Computed values

When Pb1 Se5 Sn4 (space group I4/mmm) ((001)-plane biaxial strain: -1.2%) is calculated with PBEsol, the V/N is 26.1 Å^3/atom.

In experiments on Na (Im-3m), the volume is 39.49 Å³/atom (293 K, diffraction). We ran EAM (force field) on Na (space group Im3̄m) and found that its V/N is 39.5 Å^3/atom.

When unstrained O2 Si1 (P6222) is measured, the volume is 13.23 Å³/atom (diffraction). When O2 Si1 (space group P6₂22) ((112̄0)-plane biaxial strain: +1.6%) is calculated with Tersoff (force field), the V/N is 14.5 Å^3/atom.

In experiments on O2 Zr1 (P21/c), the volume is 11.72 Å³/atom (diffraction). When O2 Zr1 (space group I4/m) is calculated with WC, the V/N is 14.2 Å^3/atom.

When RuNiSi2 (space group P21) (-1% uniaxial strain along [010]) is calculated with r2SCAN, the V/N is 12.0 Å^3/atom.

We ran MACE-MPA-0+D3(BJ) (machine-learned potential) on ordered Ge₀.₂₅Si₀.₇₅O₂ (space group P3m1) and found that its V/N is 18.1 Å^3/atom.

When BiVAl2O6 (space group R3) is calculated with PBEsol, the V/N is 10.3 Å^3/atom.

When Ca2 O10 Sr2 V3 (space group I4/mmm) is calculated with PBE+U, the V/N is 12.5 Å^3/atom.

When Dy1 Gd1 Pt1 (space group Pnma) is calculated with PBE+U, the V/N is 25.7 Å^3/atom.

We ran PET-OMAD-S+D3(BJ) (machine-learned potential) on As5 Ga6 P1 (space group P3m1) and found that its V/N is 21.5 Å^3/atom.

When Al1 Hf2 Li1 O6 (space group Pmm2) is calculated with PBE, the V/N is 12.9 Å^3/atom.

When Cu1 Pd1 Sn2 (space group Pnnm) is calculated with WC, the V/N is 19.3 Å^3/atom.